First-principles data

Ca2LaNbO6 in R3, rhombohedral, at 8 GPa by DFT-r2SCAN -> volume 13.5 Å³ per atom
PtSeTe in C2/m, monoclinic, +1.5% shear strain between [010] and [001] by r²SCAN+D3(BJ) -> computed band gap 0.00 eV
In2SSe2 in I41md by N12 (remark: doubtful: it includes the strain energy of another functional's geometry) -> formation energy -0.45 eV per atom
In2GaAlSb4 in I-4, tetragonal by DFT (LDA) (remark: doubtful: it includes the strain energy of another functional's geometry) -> formation energy -0.11 eV per atom
CsYZnSe3 in Cmcm, orthorhombic by DFT-r2SCAN -> static dielectric constant 10.7
hexagonal lanthana, -1.5% uniaxial strain along [1-100] by DFT-r2SCAN -> volume 16.4 Å³ per atom [experiment: unstrained La2O3 (Ia-3): volume = 18.62 Å³/atom (diffraction)]
FeIr7 in Fm-3m, cubic, at 5 GPa by DFT-HSE06 (remark: not the ground state) -> computed band gap 0.00 eV
TaMn4Os in F-43m, cubic by RPA@r²SCAN -> formation energy -0.13 eV per atom
wurtzite beryllia in P63mc, hexagonal, +2% biaxial strain in the (10-10) plane by DFT (LDA) -> static dielectric constant 7.2 [experiment: unstrained BeO (P63mc): static permittivity = 6.7 (ceramic)]
WTi3C4 in Amm2, orthorhombic by TM -> density of states within about 0.2 eV of the Fermi level 0.419 states/eV per atom
Zr8TaW in P-1, triclinic by DFT-HSE06 -> density of states within about 0.4 eV of the Fermi level 0.969 states/eV per atom, shear modulus (Hill average) 39.02 GPa, Young's modulus (Hill average) 103.6 GPa, highest zone-centre vibration of the computed cell 198.1 cm⁻¹, Poisson's ratio (Hill average) 0.328, longitudinal speed of sound in a polycrystal 4.294 km/s
ZnAl4As4S in R3m, rhombohedral, +0.8% biaxial strain in the (0001) plane by DFT-HSE06 -> computed band gap 2.19 eV